Simulation summary

With r²SCAN, we obtain for triclinic PbBiAsSe5 (No. 2) a hole conductivity effective mass (directional harmonic mean) of 0.738 mₑ, a shear modulus (VRH average) of 12.10 GPa, a VRH-averaged elastic modulus E of 28.74 GPa, a polycrystalline Poisson's ratio ν (Hill average) of 0.187 and a polycrystalline P-wave velocity of 2.247 km s⁻¹. Calculations on BaHSeBr (P63mc) with revTPSS yield a hole conductivity effective mass (directional harmonic mean) of 1.633 mₑ. With PBEsol, we obtain for rhombohedral RbBrCl2 (No. 166) a hole conductivity effective mass (directional harmonic mean) of 1.781 mₑ, a shear modulus (VRH average) of 6.26 GPa, a VRH-averaged elastic modulus E of 16.28 GPa, a single-crystal elastic constant C11 of 22.61 GPa and a single-crystal elastic constant C12 of 11.04 GPa. With LDA, we obtain for monoclinic C2H12F6N6Ti (No. 12) (remark: doubtful) a hole conductivity effective mass (directional harmonic mean) of 2.284 mₑ. Calculations on trigonal TeAsI (No. 156) with r2SCAN+D3(BJ) yield a hole conductivity effective mass (directional harmonic mean) of 0.510 mₑ. Calculations on triclinic C4H12Br6O4Ta2 (No. 2) with HSE06+D3(BJ) (remark: doubtful) yield a hole conductivity effective mass (directional harmonic mean) of 6.339 mₑ. Calculations on rhombohedral SrTl2Se2O8 (No. 166) with vdW-DF-cx (remark: doubtful) yield a hole conductivity effective mass (directional harmonic mean) of 2.501 mₑ. With GLLB-SC, we obtain for monoclinic C3ClN (No. 11) (at 3 GPa) a hole conductivity effective mass (directional harmonic mean) of 1.315 mₑ. Calculations on tetragonal Li3BiSe4 (No. 121) with PBEsol yield a hole conductivity effective mass (directional harmonic mean) of 0.474 mₑ. With r2SCAN+D3(BJ), we obtain for triclinic C6H5IN2 (No. 2) (remark: doubtful) a hole conductivity effective mass (directional harmonic mean) of 3.498 mₑ. Calculations on tetragonal Rb3NbO4 (No. 121) with r²SCAN yield a hole conductivity effective mass (directional harmonic mean) of 3.855 mₑ, a shear modulus (VRH average) of 7.84 GPa, a VRH-averaged elastic modulus E of 21.73 GPa, a single-crystal elastic constant C11 of 41.89 GPa and a single-crystal elastic constant C12 of 25.34 GPa. With r²SCAN, we obtain for trigonal ordered Mg0.5Zn0.5O (No. 156) (+3% uniaxial strain along [11-20]) (remark: doubtful) a hole conductivity effective mass (directional harmonic mean) of 0.873 mₑ. Calculations on rhombohedral Pb3ZnSTe3 (No. 160) with LDA yield a hole conductivity effective mass (directional harmonic mean) of 0.663 mₑ. Calculations on trigonal MgZn5Se2Te4 (No. 156) (+2.4% biaxial strain in the (0001) plane, other dimensions held) with PBEsol yield a hole conductivity effective mass (directional harmonic mean) of 0.264 mₑ, an E_strained − E_unstrained of 10.26 meV per atom and an average in-plane normal stress (+ tensile, − compressive) of 2.530 GPa. Calculations on monoclinic potassium cyanamide (No. 12) with LAK (remark: doubtful) yield a hole conductivity effective mass (directional harmonic mean) of 3.233 mₑ. With mTASK, we obtain for FeSi2 (Cmce) a hole conductivity effective mass (directional harmonic mean) of 0.271 mₑ. Experimentally, it has a hole mass of 0.9 m_e (multi-band fit to Udono's measured conductivity).